## Mo₄SSe₇ in P3m1, No. 156, biaxially strained by -0.5% in the (0001) plane
PBE results
harmonic mean of the directional hole effective masses: 1.122 m0

## BaSrTi₂O₆ in Pmm2, No. 25
r2SCAN results
remark: doubtful
harmonic mean of the directional hole effective masses: 1.203 m0

## Hf₄SSe₇ in Cm, No. 8
rev-vdW-DF2 results
harmonic mean of the directional hole effective masses: 0.290 m0

## cubic CaTiO₃, pressure: 6 GPa
LDA results
cell volume per atom: 11 Å³/atom
measured: CaTiO3 (Pnma) at ambient pressure: volume = 11.17 Å³/atom (298 K, diffraction)

## zinc-blende GaAs in F-43m, -2% biaxial strain in the (001) plane
SevenNet-0 (machine-learned potential) results
remark: without LO-TO splitting
highest Γ-point phonon frequency: 222 1/cm
measured: unstrained GaAs (F-43m): highest zone-centre phonon = 269 cm⁻¹ (far-infrared ellipsometry)

## K₂PbSnBr₆ in P4/mmm, No. 123, pressure: 0.5 GPa
B3LYP results
calculated minimum direct energy gap: 1.763 eV

## Sr₂CP₂Cl₂ in C2/m, No. 12
PBE0@PBE results
calculated minimum direct energy gap: 3.074 eV

## CsMgF₃ in Pm-3m, No. 221, +3% axial strain along [111] at fixed cross-section
PBEsol results
calculated energy band gap: 6.6 eV

## CdZn₄S₄Se in R3m, No. 160
Stillinger-Weber (force field) results
lowest optical phonon frequency at Γ (imaginary shown as negative): 49.19 1/cm

## Zr₂HfO₆ in P-3m1, No. 164
PBEsol results
calculated minimum direct energy gap: 3.593 eV

## Sn₃Si₅ in C2/c, No. 15, ε_[100] = -3.6%, uniaxial
GFN1-xTB (tight binding) results
cell volume per atom: 25 Å³/atom

## AlPS4 in I222
r2SCAN results
calculated energy band gap: 2.8 eV

## Ti₄Si₃Ge in Fmmm, No. 69
PBEsol results
density of states within about 0.4 eV of the Fermi energy: 0.630 states/eV per atom

## TaNbSi₂ in R-3m, No. 166, pressure: 10 GPa
r2SCAN results
density of states within about 0.2 eV of the Fermi energy: 0.548 states/eV per atom

## CaHgBi in P-62m
PBE results
calculated energy band gap: 0.0 eV

## Al2TeSe in P63mc
LDA results
lowest optical phonon frequency at Γ (imaginary shown as negative): 18.42 1/cm